[PBE0] 1T-SnSe₂, Si_{Se} center, 1 out of 18: calculated largest eigenvalue gap in the neighborhood of the Fermi level = 1.182 eV, calculated energy gap between occupied and unoccupied states = 1.182 eV [measured: undoped SnSe2 (1T layered hexagonal (trigonal), P-3m1): band gap 1.0 eV (optical absorption)]
[r²SCAN] Ti₅TaCo₆ (Cmmm), (010) surface plane, 12.5 Å thin film (remark: doubtful): vacuum work function = 4.2 eV
[LDA] W2SSeTe2 (P3m1), neutral S-on-Se antisite, 24-atom cell, from the pure elements (remark: doubtful: it includes the strain energy of another functional's geometry): ΔEf = -0.7 eV
[PBEsol] CaGa4 (P-1): near-Fermi-level density of states (DOS, window half-width ≈ 0.4 eV) = 0.225 states/eV per atom
[r2SCAN+D4+SOC] Al₂BP₂As (I4̄m2): enthalpy of formation = -0.3 eV per atom
[PBEsol] CuPbF6 (R-3), (11-20) surface, 10.8 Å film: surface energy σ = 0.5 J/m2
[MS-PBEl] MgFeIr₂ (Fm3̄m), neutral Ir_{Mg} center, 32-atom supercell, elemental reference states (remark: doubtful: it includes the strain energy of another functional's geometry): ΔEf = 1.5 eV
[SevenNet-0 (machine-learned potential)] Ta₇Mo (I4/mmm) (remark: without LO-TO splitting): highest optical phonon frequency at Γ = 122 1/cm
[r²SCAN] GeSi₇ (P4̄m2), neutral Geᵢ center, 64-atom host supercell, Ge-rich regime (remark: doubtful): ΔEf = 4.3 eV
[LDA] Ba3SrTaNbO9 (P3m1): atomic volume = 15 Å³/atom
[r2SCAN+D3(BJ)] TaNb₂WSe₈ (Pmm2), neutral Oᵢ center, 24-atom supercell (remark: doubtful: the cells may differ in a second way, such as a distortion that only some of them made, so their differences needn't come from the stated change): near-Fermi-level density of states (DOS, window half-width ≈ 0.4 eV) = 0.391 states/eV per atom
[PBEsol] Ti2Te (I4/mmm), (101) surface, 13.0 Å film: surface energy σ = 1.8 J/m2
[MACE-MPA-0+D3(BJ) (machine-learned potential)] Sc₂AgAuSn₂S₈ (Imm2): atomic volume = 22 Å³/atom
[r2SCAN+D3(BJ)] HfZrS₂Se₂ (Cm), 2D sheet, layer count 1: cleavage energy Ecl = 0.3 J/m2
[r2SCAN+D3(BJ)] NbPd6Cu (P4/mmm), neutral Pd vacancy (next to 4 Nb and 8 Pd), 32-atom cell, from the pure elements: ΔEf = 1.9 eV
[LDA] SnGe₁₂Si₃ (Pm), In_{Ge} center (site 12 of 12), 1 out of 24 (remark: doubtful): total spin magnetic moment of the cell = 0.000 μB, largest single-site spin moment (m_max) = 0.000 μB
[PBEsol] NaMg₂AlS₄ (I4̄2m), (100) surface plane, 15.0 Å thin film: surface energy σ = 0.7 J/m2
[optB88-vdW] ZrCo₃B₂ (R3̄m), W_{Zr} center (site 1 of 2), 1 out of 6 (remark: doubtful: it includes the strain energy of another functional's geometry): ΔE_sub = 1.3 eV
[HSE06+D3] HfS₂ (R3̄m): atomic volume = 23 Å³/atom
[rVV10] AgCuS₆ (C2/m): atomic volume = 22 Å³/atom
[r²SCAN] K₂Ag₂TiSe₄ (C222), Ca_{K} center, 1 out of 8: total spin magnetic moment of the cell = 1 μB, largest single-site spin moment (m_max) = 0.383 μB
[r²SCAN] YNiGa2 (Cmcm): enthalpy of formation = -0.7 eV per atom
[r²SCAN] Si₁₁C (P3m1), As_{Si} center (site 4 of 11), x_As = 2.27%: near-Fermi-level density of states (DOS, window half-width ≈ 0.4 eV) = 0.104 states/eV per atom
[r²SCAN] InGaAl₂N₄ (Amm2): length of lattice vector a = 3.218 Å, lattice constant b = 6.457 Å, lattice parameter c = 9.133 Å